Computed values

When YFeRuGe2 (space group I-4m2) is calculated with DFT-r2SCAN, the Curie-Weiss temperature θ_CW is -521 K. When NbMn4Rh (space group F-43m) is calculated with DFT-r2SCAN, the Curie-Weiss temperature θ_CW is -2010 K. When Ti5AuGa2 (space group I4/mcm) is calculated with DFT-r2SCAN (remark: With all its spins parallel, the crystal lies 6.8 meV per spin above this order in r2SCAN, which is far more than in the model. So its spins don't follow the model, and none of these values can be relied on), the Curie-Weiss temperature θ_CW is 552 K. We ran r2SCAN+U on Eu4Sb2O (space group I4/mmm) and found that its Curie-Weiss temperature θ_CW is 55 K. We ran r2SCAN+U on EuIrAl4Si2 (space group P4/mmm) and found that its Curie-Weiss temperature θ_CW is -8.0 K. When it is measured, the Curie-Weiss temperature is 9.2 K (for Eu, along c, from the magnetic susceptibility, on a single crystal). When EuCu2Sn2 (space group C2/m) is calculated with r2SCAN+U, the Curie-Weiss temperature θ_CW is -8.6 K. When Eu2PI (space group R-3m) is calculated with r2SCAN+U, the Curie-Weiss temperature θ_CW is -15 K. We ran DFT-r2SCAN on NiRhIrPd (space group P4mm) and found that its Curie-Weiss temperature θ_CW is 67 K. When Hf4Fe2AsP (space group Pm) is calculated with DFT-r2SCAN, the Curie-Weiss temperature θ_CW is 215 K. When Zr2CoSi (space group Amm2) is calculated with DFT-r2SCAN, the Curie-Weiss temperature θ_CW is -144 K. We ran DFT-r2SCAN on Ti3O5 (space group P1) and found that its Curie-Weiss temperature θ_CW is 95 K. We ran DFT-r2SCAN on Sc4CoNi2Rh (space group R-3m) and found that its Curie-Weiss temperature θ_CW is 195 K. When 6H-LiBa3Ir2O9 is calculated with DFT-r2SCAN, the Curie-Weiss temperature θ_CW is -117 K. We ran r2SCAN+U on europium-intercalated graphite (EuC6) and found that its Curie-Weiss temperature θ_CW is -0.31 K. When it is measured, the Curie-Weiss temperature is 1.3 K (fit above 40 K). We ran DFT-r2SCAN on YTi2Si2 (space group I4/mmm) and found that its Curie-Weiss temperature θ_CW is 236 K. When Rh2VAl (space group I4/mmm) is calculated with DFT-r2SCAN, the Curie-Weiss temperature θ_CW is 69 K.